| Crystal | Space group | Method | Cell volume per atom [Å^3/atom] | measured |
|---|---|---|---|---|
| scheelite-type O4ScV | I4_1/a | r2SCAN meta-GGA | 10.4 | O4ScV (I41/amd): volume 11.79 Å³/atom (296 K, diffraction) |